First-principles data

DFT (PBEsol) run on ordered Hf0.5Ti0.5C (10-10) surface (R-3m, No. 166), 5.5 Å thick film (remark: doubtful: it includes the strain energy of another functional's geometry) finished: surface energy σ = 4.09 J m⁻²
DFT (PBE) run on 4H-copper (P63/mmc, No. 194) finished: a = 2.578 Å, lattice constant c = 8.404 Å, calculated density = 8.727 g/cm3, mean nearest-neighbour distance = 2.575 Å, minimum distance between any two atoms = 2.575 Å [measured: Cu (phase not stated): density = 8.96 g/cm³ (cubic)]
MACE-MPA-0+D3(BJ) (machine-learned potential) run on Ca2Al7GaO14 (P1, No. 1) finished: G_Hill = 43.74 GPa, Hill-averaged Young's modulus = 116.0 GPa, maximum phonon frequency at Γ (simulation cell) = 903.4 cm⁻¹, E_mix (ref. CaGa4O7 and CaAl4O7, both C2/c) = 1.013 meV atom⁻¹, νH = 0.326, polycrystalline longitudinal elastic wave velocity vl = 7.440 km/s
DFT (PBE) run on BaSr2Zr3O9 (P-3m1, No. 164) (remark: doubtful) finished: hole effective mass mh* harmonically averaged over directions = 1.270 m_e
DFT (PBE) run on α-cristobalite silicon(IV) oxide, neutral vacant Si site (Va_Si), cell size N_atoms = 24 finished: average displacement of first-nearest-neighbor atoms away from the defect site = -0.181 Å, largest displacement of a host atom = 0.506 Å
MACE-MPA-0 (machine-learned potential) run on γ-Si3N4 (Fd-3m) finished: formation energy = -1.02 eV atom⁻¹ [measured: formation enthalpy = -776 kJ/mol (powder, oxide melt drop solution calorimetry)]
DFT (PBE) run on WGeSi (100) surface (P4/nmm, No. 129), 9.8 Å thick film finished: WF = 4.75 eV
DFT (PBE) run on CuRh2S4 (I41/amd), Ag substituting for Cu, 1 in 4 (remark: doubtful) finished: near-Fermi-level density of states (DOS, window half-width ≈ 0.4 eV) = 0.486 states/eV per atom
DFT-LDA run on Pb3Sn, thin film exposing the (0001) face, ~11 Å thick, outermost Pb replaced by Ge finished: near-Fermi-level density of states (DOS, window half-width ≈ 0.2 eV) = 0.520 states/eV per atom
r2SCAN meta-GGA run on ordered Zr0.5Ti0.5N (Cmmm, No. 65), neutral vacant Zr site (Va_Zr) (site 1 of 2), cell size N_atoms = 32 finished: average displacement of first-nearest-neighbor atoms away from the defect site = 0.060 Å, largest displacement of a host atom = 0.145 Å
rSCAN run on Sn2SSe3 (C2/m), sheet, 2 layers finished: CBM depth below vacuum = 5.36 eV
revTPSS run on Ba2RuTaO6 (Fm-3m) finished: near-Fermi-level density of states (DOS, window half-width ≈ 0.4 eV) = 0.293 states/eV per atom, spin polarisation near the Fermi level = -67.92 %, largest atomic spin magnetic moment = 0.757 μ_B
DFT (PBEsol) run on Na2ClF (110) surface (P4/mmm, No. 123), 8.0 Å thick film finished: valence band maximum below the vacuum level = 6.57 eV
MACE-MPA-0 (machine-learned potential) run on Ta3Al2SiC5 (P1, No. 1) finished: cell volume per atom = 11.4 Å³/atom
DFT (PBE) run on Ge5Si (11-20) surface (P3m1, No. 156), 6.0 Å slab, dangling bonds saturated with H finished: CBM depth below vacuum = 3.40 eV
PET-OMat-S+D3(BJ) (machine-learned potential) run on W2Mo2SSe7 (Cm, No. 8), P-on-Se substitution (P_Se) (site 7 of 7), site fraction 1/14 finished: substitutional energy = 0.96 eV
PET-OMat-S (machine-learned potential) run on CsKTl2O2 (P-1, No. 2), neutral vacant K site (Va_K), 36 atoms per supercell, pure elements as reference finished: defect formation enthalpy ΔHf = 1.49 eV
DFT (PBE) run on ZrNb3B8 (P6/mmm), neutral B interstitial, 24-atom cell, from the pure elements finished: defect formation enthalpy ΔHf = 6.05 eV
PET-OMat-S (machine-learned potential) run on SnPb3S2Se2, atomically thin sheet finished: formation energy = -0.47 eV atom⁻¹
PET-OMAD-S (machine-learned potential) run on ordered Sc0.6In0.4N (C2/m, No. 12) finished: cell volume per atom = 11.7 Å³/atom
DFT (PBE) run on scandium orthotantalate (010) surface (C2/c, No. 15), 5.4 Å thick film finished: mean nearest-neighbour distance = 1.905 Å, separation of the film's two opposite outermost atomic planes = 4.404 Å, minimum distance between any two atoms = 1.874 Å
DFT (PBEsol) run on Ge2SeTe (Cm), (010) surface, 8.1 Å film finished: surface energy σ = 0.33 J m⁻²
DFT (PBE) run on tetragonal BaFe2As2 (I4/mmm) (remark: doubtful) finished: near-Fermi-level density of states (DOS, window half-width ≈ 0.2 eV) = 0.651 states/eV per atom
DFT (PBEsol) run on Ga5PAs4 (Cm) finished: a = 6.878 Å, unit-cell edge length b = 3.973 Å, lattice constant c = 16.35 Å